{"formula": "PtSnS2Se2", "case": "ultrathin sheet, in-plane uniaxial ε = +2%, ⊥ shortest lattice translation", "xc": "r2SCAN meta-GGA", "in-plane strain perpendicular to the loading direction [%]": -0.388}
{"formula": "kesterite SnZnCu2O4", "xc": "DFT (PBE)", "cell volume per atom [Å^3/atom]": 14}
{"formula": "NbLi2AsO6", "sg": "R3, #146", "xc": "DFT (PBE)", "static relative permittivity": 18}
{"formula": "Ni5Mn3", "sg": "Im-3m, #229", "xc": "PET-OMat-S (machine-learned potential)", "lowest zone-center optical phonon frequency (negative if imaginary) [1/cm]": -60.15}
{"formula": "manganese phosphide", "sg": "Pnma, #62", "xc": "LDA (VWN)", "remark": "doubtful: the cells may be in different spin or electronic states, so their differences needn't come from the stated change", "DOS within ~0.2 eV of EF [states/eV per atom]": 1.067}
{"formula": "tetragonal bismuth oxide bromide", "sg": "P4/nmm, #129", "case": "(001) plane strained biaxially by +2.4%, remaining dimensions unchanged", "xc": "DFT-LDA", "calculated bandgap energy [eV]": 1.8, "expt.": "unstrained BiOBr (P4/nmm): optical gap = 2.64 eV (powder, indirect, diffuse reflectance Tauc plot)"}
{"formula": "AlGa2P3", "sg": "P3m1, #156", "case": "(0001)-plane biaxial strain: +1.2%", "xc": "MACE-MPA-0+D3(BJ) (machine-learned potential)", "E(ε) − E(0) [meV/atom]": 3.321, "mean in-plane stress (negative in compression) [GPa]": 2.170}
{"formula": "rock-salt gallium(III) phosphide", "xc": "DFT (PBEsol)", "K0 [GPa]": 100, "expt.": "GaP (F-43m): bulk modulus = 88.7 GPa"}
{"formula": "CuTa", "sg": "C2/m, #12", "case": "-0.5% [100] uniaxial strain", "xc": "DFT (PBEsol)", "DOS within ~0.2 eV of EF [states/eV per atom]": 0.759, "E(ε) − E(0) [meV/atom]": 0.066, "σ (uniaxial, tension positive) [GPa]": -0.414}
{"formula": "MnP-type VAs", "sg": "Pnma", "case": "+1% biaxial strain in the (010) plane", "xc": "MACE-MPA-0 (machine-learned potential)", "E(ε) − E(0) [meV/atom]": 2.475, "mean in-plane stress (negative in compression) [GPa]": 2.573}
{"formula": "Ni5CoO6", "sg": "P-3m1, #164", "case": "(0001) plane strained biaxially by +2.4%, remaining dimensions unchanged", "xc": "SCAN", "largest on-site spin moment [Bohr magnetons]": 2.599}
{"formula": "Ga2Mg2O5", "sg": "P21/m, #11", "xc": "SevenNet-l3i5+D3(BJ) (machine-learned potential)", "lowest zone-center optical phonon frequency (negative if imaginary) [1/cm]": 70.85}
{"formula": "HfGeTi2O8", "sg": "P422, #89", "xc": "PET-OMat-S (machine-learned potential)", "cell volume per atom [Å^3/atom]": 10}
{"formula": "W3GeSi5", "sg": "Cm", "xc": "SevenNet-l3i5 (machine-learned potential)", "cell volume per atom [Å^3/atom]": 14}
{"formula": "Z-phase CrNbN", "xc": "DFT (PBE)", "cell parameter a [angstrom]": 3.024, "unit-cell parameter c [angstrom]": 7.368, "density [g/cm3]": 7.831, "average nearest-neighbor distance [angstrom]": 2.069, "minimum distance from N to its nearest neighbors [angstrom]": 2.026, "longest center-to-vertex distance in the N coordination polyhedron [angstrom]": 2.320, "expt.": "a = 3.037, c = 7.391 Å (diffraction)"}
{"formula": "ZrNbNi2", "sg": "Pm", "xc": "DFT-LDA", "remark": "doubtful: it includes the strain energy of another functional's geometry", "formation energy from the elements [eV/atom]": -0.3}
{"formula": "BaSrF4", "sg": "P4/nmm", "case": "+1% biaxial strain in the (001) plane", "xc": "DFT-LDA", "cell volume per atom [Å^3/atom]": 17}
{"formula": "VTaSe5", "sg": "Pm, #6", "case": "under 1 GPa pressure", "xc": "DFT (PBE)", "DOS within ~0.2 eV of EF [states/eV per atom]": 0.598, "spin polarisation of the electronic states near the Fermi level [%]": 28.67, "largest on-site spin moment [Bohr magnetons]": 0.818}
{"formula": "V2Pb3O7", "sg": "I4/mmm, #139", "xc": "HSE03", "calculated bandgap energy [eV]": 0.0}
{"formula": "ZnAl", "sg": "P-6m2, #187", "xc": "r2SCAN+D3(BJ)", "cell volume per atom [Å^3/atom]": 15}
{"formula": "PZT 50/50", "sg": "Pmm2, #25", "case": "(001)-plane biaxial strain: +0.5%", "xc": "DFT (PBEsol)", "cell volume per atom [Å^3/atom]": 14}
{"formula": "Al2PbB2O7", "sg": "R32, #155", "xc": "DFT-LDA", "calculated direct band gap [eV]": 4.476}
{"formula": "ZrV3N4", "sg": "Cmmm", "xc": "PET-OMat-S (machine-learned potential)", "remark": "not the ground state", "lowest zone-center optical phonon frequency (negative if imaginary) [1/cm]": -174.4}
{"formula": "platinum(IV) sulfide", "sg": "P-3m1, #164", "case": "+3% [1-100] uniaxial strain", "xc": "PBE+D3(BJ)", "cell volume per atom [Å^3/atom]": 17, "expt.": "unstrained PtS2 (P-3m1): volume = 18.26 Å³/atom (diffraction)"}